According to DFT (r2SCAN), AgInTe₂ (space group R3m) has an energy of formation of -0.31 eV/atom. Experimentally, AgInTe2 (I-42d) has a formation enthalpy of -115 kJ/mol (at 298 K, by electromotive force measurements).